Simulation summary

Sn2PtSSe5 in P3m1, I substituting for S, 1 in 4 by DFT (r2SCAN) -> calculated widest gap near the Fermi level 0.332 eV, calculated gap between filled and empty levels 0.000 eV
Mg2SnSiN4 in I-4, tetragonal, (100)-oriented surface, slab thickness = 7.1 Å by PET-MAD-S 1.6+D3(BJ) (machine-learned potential) -> surface energy 3.39 J/m2
TiTaTe4 in P-3m1, trigonal, V_{Te}^{0} center (next to 3 Ta), cell size N_atoms = 24 by PBE+D3(BJ) -> density of states within about 0.4 eV of the Fermi level 0.594 states/eV per atom
Pb4SSe2Te, two-dimensional (2D) nanosheet by DFT-PBEsol (remark: doubtful) -> electron affinity 3.35 eV
Ga3Al2As2Sb3 in R3m by DFT-PBE -> formation energy -0.25 eV/atom
metallic silver (Ag) in R-3m, rhombohedral by SCC-DFTB (tight binding) -> volume 19.3 Å³/atom; vs measured: Ag (Fm-3m): volume = 17.06 Å³/atom (diffraction)
Be3ZnS2Se2 in R3m, rhombohedral by DFT-PBEsol -> elastic Debye temperature 453.8 K
lutetium nickel borocarbide (LuNi2B2C) in I4/mmm, tetragonal, (100)-oriented surface, slab thickness = 3.4 Å by DFT-PBE (remark: doubtful: it includes the strain energy of another functional's geometry) -> surface energy 2.35 J/m2
bismuth trisulfide (Bi2S3) in R-3m, rhombohedral, two-dimensional (2D) nanosheet, layer count 1 by PBE+D3(BJ) -> ionization energy 6.39 eV
ZrTiSi4 in Amm2, orthorhombic, V_{Si}^{0} center (site 4 of 4), 30-atom cell, chemical potentials of the pure elements by DFT-PBEsol -> formation energy 1.74 eV
Y3TlZnAs3P in R3m by HSE06@PBE -> calculated band gap 1.37 eV
rhombohedral Bi2Se3 in R-3m, sheet, 3 layers by HSE06@PBE -> calculated band gap 0.71 eV; vs measured: Bi2Se3 (tetradymite-type, 6 quintuple layers, R-3m): optical gap = 0.5 eV (few layers, film, 6 layers, optical absorption)
CoPdNi in P3m1, (11-20) surface, 7.8 Å film by DFT-PBE -> density of states within about 0.2 eV of the Fermi level 1.195 states/eV per atom, spin polarisation near the Fermi level -73.06 %, largest spin moment on one atom 1.984 μB
Na4ZnCdS4 in I222, orthorhombic, (001)-oriented surface, slab thickness = 21.8 Å by DFT (r2SCAN) -> calculated band gap 2.71 eV
Pb2SSe in R-3m, P substituting for Se, 1 in 7 by SevenNet-l3i5 (machine-learned potential) -> substitution energy 1.29 eV
fcc copper, Zn_{Cu} center, 1 in every 27 substituted by DFT-PBEsol (remark: doubtful: the k-mesh, or the interpolation on it, may be too coarse) -> density of states within about 0.4 eV of the Fermi level 0.315 states/eV per atom
β-trisilicon tetranitride, (0001)-oriented surface, slab thickness = 5.9 Å by RPBE (remark: doubtful: it includes the strain energy of another functional's geometry) -> surface energy 2.35 J/m2; vs measured: Si3N4 (phase not stated): mean surface energy = 1.8 J/m² (clean powder)
In6P2As3Sb in Cm, monoclinic by GFN1-xTB (tight binding) -> transverse speed of sound in a polycrystal 1.717 km/s, elastic Debye temperature 188.9 K
Sb4P3I3, two-dimensional (2D) nanosheet by DFT-PBE -> formation energy -0.06 eV/atom
Zn2SeTe in P3m1, trigonal, (11-20)-oriented surface, slab thickness = 6.2 Å by DFT-PBEsol -> calculated band gap 2.13 eV; vs measured: bulk ZnSe0.5Te0.5 (alloy, F-43m): band gap = 2.12 eV
SiGe in R3m, rhombohedral, (11-20)-oriented surface, H-passivated thin film, t = 13.9 Å by HSE06@PBE -> calculated smallest direct gap 1.393 eV
beta-platinous iodide by DFT-PBEsol -> volume 31.8 Å³/atom
sphalerite (zinc(II) sulfide), (110)-oriented surface, slab thickness = 11.4 Å by PBE0@PBE -> calculated smallest direct gap 4.278 eV; vs measured: bulk ZnS (sphalerite, F-43m): band gap = 3.6 eV (at Γ)
SnBiSbS4, V_{Sb}^{0} center in a sheet, cell size N_atoms = 28 by DFT (LDA) (remark: doubtful) -> work function 5.64 eV
Mo2N in P63/mmc, neutral C interstitial, 24-atom cell by PW91 -> density of states within about 0.4 eV of the Fermi level 0.529 states/eV per atom
RuNi2Al3 in Cmmm, orthorhombic, (100)-oriented surface, slab thickness = 8.1 Å by DFT-PBEsol -> density of states within about 0.2 eV of the Fermi level 0.550 states/eV per atom
LiZrSiP in P4/nmm, tetragonal, (100)-oriented surface, slab thickness = 7.1 Å by DFT (LDA) -> surface energy 2.10 J/m2
HfRuTiN3 in Imm2, orthorhombic, (010)-oriented surface, slab thickness = 8.3 Å by DFT-PBE -> electron affinity 3.51 eV
Ba3Sr in Fm-3m, cubic by DFT-PBE -> density 3.405 g/cm³, mean distance to the nearest neighbour 4.293 Å, lattice constant a 9.915 Å, mean distance from Sr to its 8 nearest neighbours 4.293 Å, mean distance from Ba to its 8 nearest neighbours 4.293 Å
AgAl3 in P-6m2, hexagonal, (11-20)-oriented surface, slab thickness = 13.0 Å by DFT-PBEsol -> mean distance to the nearest neighbour 2.743 Å, distance between the film's outermost nuclei 11.42 Å, shortest distance between two atoms 2.693 Å
rhombohedral germanium(II) telluride, (11-20)-oriented surface, slab thickness = 8.5 Å by DFT-PBE -> ionization energy 4.77 eV
ScVGe2Si2 in Amm2, orthorhombic, (010)-oriented surface, slab thickness = 3.6 Å by DFT-PBEsol -> density of states within about 0.2 eV of the Fermi level 0.882 states/eV per atom